{"formula": "Fe2PdPt3Ni2", "sg": "Cmmm", "xc": "PBEsol", "net magnetic moment μ [μ_B/atom]": 1.15}
{"formula": "lutetium fluoride", "sg": "P-3m1", "case": "at 8 GPa", "xc": "HSE06@PBE", "calculated direct band gap [eV]": 10.29}
{"formula": "Cu2CoSiS4", "sg": "I-42m", "case": "+1.6% biaxial strain in the (001) plane, other dimensions held", "xc": "SevenNet-0 (machine-learned potential)", "strain energy [meV atom⁻¹]": 3.578, "⟨σ∥⟩ (tension positive) [GPa]": 2.046}
{"formula": "simple cubic tin", "xc": "AM05+SOC", "density of states within about 0.2 eV of the Fermi energy [states/eV per atom]": 0.528, "Fermi velocity averaged over the Fermi surface [10⁵ m/s]": 13.41}
{"formula": "ScGaN2", "sg": "R-3m", "xc": "PET-MAD-S 1.6 (machine-learned potential)", "average volume per atom [Å³/atom]": 10.3}
{"formula": "W4Se7Te", "sg": "P3m1", "case": "-4.5% biaxial strain in the (0001) plane, other dimensions held", "xc": "PBE", "orientationally averaged effective hole mass (harmonic average) [m₀]": 0.619}
{"formula": "Fe2CoPd", "sg": "P4/mmm", "case": "+1.5% shear strain between [100] and [001]", "xc": "PBEsol", "avg. NN distance rNN [Å]": 2.542, "minimum first-shell distance around Pd [Å]": 2.542, "maximum distance from Pd to its first-shell neighbors [Å]": 2.602}
{"formula": "ordered Si0.5Ge0.5", "sg": "P3m1", "expt.": "Si0.5Ge0.5 (alloy, amorphous): optical gap = 1.43 eV (film, hydrogenated a-Si,Ge:H, about 50 at.% Ge, magnetron sputtered, Tauc plot)", "xc": "PBE", "calculated energy gap [eV]": 0.44}
{"formula": "titanium dioxide", "sg": "P3_221", "expt.": "TiO2 (TiO2(B)): band gap = 3.0 eV (n-type)", "xc": "HSEsol", "calculated energy gap [eV]": 5.04}
{"formula": "ordered FeGe0.5Si0.5", "sg": "P-6m2", "case": "+1% biaxial strain in the (0001) plane", "xc": "PBE", "calculated energy gap [eV]": 0.00}
{"formula": "CoNiSn", "sg": "P3m1", "xc": "PBEsol", "theoretical density [g/cm^3]": 9.845, "avg. NN distance rNN [Å]": 2.494, "a [Å]": 4.211, "lattice constant c [Å]": 5.191, "average Sn-site bond length (14 nearest neighbors) [Å]": 2.796}
{"formula": "lanthanum aluminate", "sg": "Imma", "case": "+3.6% biaxial strain in the (001) plane", "expt.": "unstrained LaAlO3 (Pm-3m): volume = 11.11 Å³/atom (diffraction)", "xc": "MACE-MPA-0+D3(BJ) (machine-learned potential)", "average volume per atom [Å³/atom]": 11.5}
{"formula": "γ-titanium monohydride", "sg": "P4_2/mmc", "case": "+2.4% biaxial strain in the (001) plane, other dimensions held", "xc": "WC", "remark": "without LO-TO splitting", "ω_max(Γ) [cm^-1]": 1402}
{"formula": "AuGaSSe", "case": "sheet", "xc": "PBE", "minimum optical phonon frequency ω_min at the Γ point (imaginary modes negative) [cm^-1]": 28.99}
{"formula": "YGa2N3", "sg": "P2_1/m", "xc": "r2SCAN", "average volume per atom [Å³/atom]": 13.0}
{"formula": "spinel iron chromium sulfide", "expt.": "ordered moment = 3.69 μB (for Fe, 4 K, neutron powder diffraction)", "xc": "PBE", "largest atomic spin magnetic moment [Bohr magnetons]": 2.973}
{"formula": "Co4Ni4Si3Ge", "sg": "Pm", "xc": "PBE", "a [Å]": 5.013, "lattice constant b [Å]": 3.732, "lattice constant c [Å]": 7.104, "theoretical density [g/cm^3]": 7.840, "avg. NN distance rNN [Å]": 2.317, "angle β between the conventional lattice vectors a and c [°]": 90.46}
{"formula": "CrMn3O8", "sg": "C2/m", "case": "+0.8% uniaxial strain along [001]", "xc": "PBE", "maximum distance from Cr to its first-shell neighbors [Å]": 1.905, "mean ε_trans [%]": -0.348}
{"formula": "Zr2Ag", "sg": "I4/mmm", "xc": "r2SCAN", "minimum optical phonon frequency ω_min at the Γ point (imaginary modes negative) [cm^-1]": 115.5}
{"formula": "Y3TaO7", "sg": "C222_1", "xc": "HSE06@PBE", "calculated energy gap [eV]": 5.48}
{"formula": "ordered Ta0.6Nb0.4Ru", "sg": "P2/m", "case": "+6.75% shear strain between [001] and [010]", "xc": "PBE", "avg. NN distance rNN [Å]": 2.611, "minimum first-shell distance around Nb [Å]": 2.671, "maximum distance from Nb to its first-shell neighbors [Å]": 3.083}
{"formula": "c-boron phosphide", "expt.": "volume = 11.77 Å³/atom (diffraction)", "xc": "LDA", "average volume per atom [Å³/atom]": 11.3}
{"formula": "InAlO3", "sg": "C2/m", "xc": "PBEsol", "CBM effective mass [m₀]": 0.29}
{"formula": "MgZnSi2O6", "sg": "C2/c", "case": "+2.25% shear strain between [100] and [010]", "xc": "HSE06+D3(BJ)", "remark": "doubtful: the cell may not be fully relaxed", "calculated energy gap [eV]": 5.97}
{"formula": "SrIn2As2", "sg": "P6_3/mmc", "case": "-1.2% uniaxial strain along [11-20]", "xc": "r2SCAN", "minimum optical phonon frequency ω_min at the Γ point (imaginary modes negative) [cm^-1]": 33.15}
{"formula": "Si3C", "sg": "R3m", "case": "at 20 GPa", "xc": "PBE", "average volume per atom [Å³/atom]": 12.1}
{"formula": "ordered Ga0.5Al0.5As", "sg": "P-3m1", "xc": "r²SCAN+D3(BJ)", "density of states within about 0.2 eV of the Fermi energy [states/eV per atom]": 0.321, "Fermi velocity averaged over the Fermi surface [10⁵ m/s]": 6.963}
{"formula": "rhombohedral barium titanate", "sg": "R3m", "case": "+1% biaxial strain in the (0001) plane", "xc": "PBEsol", "strain component in the direction normal to (0001) [%]": -0.307}
{"formula": "B2NP", "sg": "Cmm2", "xc": "PBE+D3(BJ)", "a [Å]": 2.824, "lattice constant b [Å]": 7.080, "lattice constant c [Å]": 5.030, "theoretical density [g/cm^3]": 2.199, "avg. NN distance rNN [Å]": 1.559, "minimum first-shell distance around P [Å]": 1.775}
{"formula": "copper", "sg": "I4/mmm", "expt.": "Cu (Fm-3m): volume = 11.49 Å³/atom (180 K, diffraction)", "xc": "LDA", "average volume per atom [Å³/atom]": 11.0}
{"formula": "Cd3S2Te", "sg": "I4/mmm", "xc": "PBE", "density of states within about 0.2 eV of the Fermi energy [states/eV per atom]": 0.150}
{"formula": "WSSe", "case": "sheet, +1% biaxial strain in its plane", "xc": "PBE", "calculated energy gap [eV]": 1.43}